1. bcc Mo: PET-OMAD-S (machine-learned potential) volume 15.3 Å³/atom; vs measured: volume 15.57 Å³/atom (diffraction)